Calculated properties

In4AlP3SbAs in Cc, no. 9, P1 ordering, 100% unlike pairs | vdW-DF2 (remark: doubtful: the gap is so narrow that the bands may be inverted) | m_h* (harmonic average over directions): 0.056 m₀
C6H10Cl4N4Ni in P-1, no. 2 | PBEsol+DMFT | maximum long-time d-shell magnetic moment in the paramagnetic phase: 1.827 μB | maximum equal-time d-shell moment: 1.873 μB
Zn6S5Te in R3, no. 146 | Stillinger-Weber (force field) | Voigt–Reuss–Hill shear modulus: 29.88 GPa | modulus of elasticity (Hill average): 79.49 GPa | C11: 122.3 GPa | C12: 59.68 GPa | C13: 54.05 GPa | C33: 121.3 GPa
niobium tin sulfide (Nb2Sn3S10) in C2/m, no. 12 | HSE06+D3(BJ) (remark: doubtful: the cells may differ in a second way, such as a distortion that only some of them made, so their differences needn't come from the stated change) | calculated band gap: 0.47 eV
yttrium zinc tin nitride (Y2ZnSnN4) in Pm, no. 6 | HSE12s | calculated minimum vertical band gap: 1.301 eV | m_h* (harmonic average over directions): 1.301 m₀
Y2NBi in P4/nmm | DFT (PBEsol) | E_f: -1.40 eV per atom
InGa7Te3Se5 in P3m1, no. 156, (0001) biaxial strain, ε = -1.5% | rev-vdW-DF2 | elastic strain energy: 3.767 meV atom⁻¹ | avg. in-plane stress (+ = tension): -1.423 GPa
lanthanum rhodium hydride (LaRhH6) in R-3m, no. 166 | HSE06 hybrid DFT | B_0: 70 GPa
Sn2Cd3Se3Te2 in R3m, no. 160 | HSE06 hybrid DFT | calculated minimum vertical band gap: 1.542 eV
SbSe2 in C2/m, no. 12, in the AsSe2 lattice | HSE06+D3 (remark: doubtful: the cell's symmetry or starting geometry may have kept it from a lower structure) | calculated band gap: 0.88 eV
3R-tantalum(IV) selenide, under an applied pressure of 8 GPa | rev-vdW-DF2 | calculated band gap: 0.00 eV [experimental value: TaSe2 (R3m) at ambient pressure: band gap = 0 eV (a metal, no gap)]
Cd2Zn4S2TeSe3 in Cm, no. 8, +2% [001] uniaxial strain | HSE06 hybrid DFT | distance from Se to its farthest first-shell neighbor: 2.689 Å | mean transverse normal strain: -0.598 %